Simulation summary

Co2TaMg (P4/mmm, no. 123) was studied in PBEsol, where its density of electronic states g(E) within roughly 0.2 eV on either side of the Fermi level equals 0.740 states/eV per atom, its average band velocity magnitude at E_F equals 2.927 10⁵ m/s, its spin polarization near the Fermi level equals 20.87 %, its G_H equals 67.93 GPa, its Hill-averaged Young's modulus equals 174.1 GPa and its C11 equals 249.8 GPa.
Within r2SCAN, RbPN2 (I4/mcm) is found to have a directional harmonic mean hole mass ⟨1/m_h*⟩⁻¹ of 1.797 m₀, a highest phonon frequency at q = 0 for the cell used in the calculation of 1424 cm⁻¹ and an excess enthalpy over a mechanical mixture of I4/mcm RbN3 and I4/mcm RbP3 of 154.6 meV per atom.
Within DD-r²SCANH, Na3K3H4F2 (Cm, no. 8) is found to have a calculated bandgap of 6.42 eV.
cubic RuSrO3 was studied in WC, where its density of electronic states g(E) within roughly 0.4 eV on either side of the Fermi level equals 0.478 states/eV per atom, its spin polarization near the Fermi level equals -0.31 % and its maximum site-projected spin moment equals 1.021 Bohr magnetons. Measurements on RuSrO3 (Pnma) find an ordered moment of 1.4 μB (for Ru, neutron powder diffraction).